Comparing methods with experiment: volume

UCo2 (Fd-3m)
- calculated, DFT (PBEsol): 13.18 Å³/atom
- calculated, MACE-MPA-0 (machine-learned potential): 13.87 Å³/atom
- calculated, optB86b-vdW: 13.48 Å³/atom
- calculated, SevenNet-l3i5 (machine-learned potential): 13.81 Å³/atom
- calculated, r2SCAN meta-GGA: 13.59 Å³/atom
- calculated, SevenNet-0 (machine-learned potential): 13.79 Å³/atom
- measured: 14.16 Å³/atom (diffraction)

ZrVF6 (Fm-3m)
- calculated, DFT-LDA: 15.85 Å³/atom
- calculated, DFT (PBEsol): 16.5 Å³/atom
- calculated, r2SCAN meta-GGA: 16.85 Å³/atom
- calculated, r2SCAN+rVV10: 16.72 Å³/atom
- calculated, DFT (PBE): 17.14 Å³/atom
- calculated, HSE06 hybrid DFT: 17 Å³/atom
- calculated, PET-OMat-S (machine-learned potential): 17.71 Å³/atom
- calculated, the learned potential PET-OMATPES, at its own relaxed structure and not DFT's: 16.83 Å³/atom
- measured: 16.74 Å³/atom (diffraction)

C5H7NO5S (P21/c)
- calculated, r2SCAN+rVV10: 9.21 Å³/atom
- measured: 10.00 Å³/atom (293 K, diffraction)

RbNdP4O12 (C2/c)
- calculated, r2SCAN meta-GGA: 14.02 Å³/atom
- measured: 13.67 Å³/atom (diffraction)

Ba9Nb2(N3)N9 (P-1)
- calculated, r2SCAN meta-GGA: 21.04 Å³/atom
- measured: 20.46 Å³/atom (diffraction)

Gd2AuAl6Si4 (R-3m)
- calculated, PBE+U: 20.06 Å³/atom
- calculated, DFT (PBE): 20.01 Å³/atom
- calculated, r2SCAN meta-GGA: 19.8 Å³/atom
- measured: 19.58 Å³/atom (293 K, diffraction)

NdNi2Sn2 (I4/mmm)
- calculated, r2SCAN meta-GGA: 20.2 Å³/atom
- measured: 19.69 Å³/atom (diffraction)

Th2Ag (I4/mcm)
- calculated, PET-MAD-S 1.6 (machine-learned potential): 27.91 Å³/atom
- calculated, r2SCAN+rVV10: 27.53 Å³/atom
- calculated, r2SCAN meta-GGA: 28.04 Å³/atom
- calculated, optB88-vdW: 28.11 Å³/atom
- calculated, DFT (PBEsol): 26.77 Å³/atom
- calculated, PET-OMat-S (machine-learned potential): 28.27 Å³/atom
- calculated, SevenNet-l3i5 (machine-learned potential): 28.31 Å³/atom
- calculated, DFT (PBE): 28.17 Å³/atom
- measured: 28.06 Å³/atom (diffraction)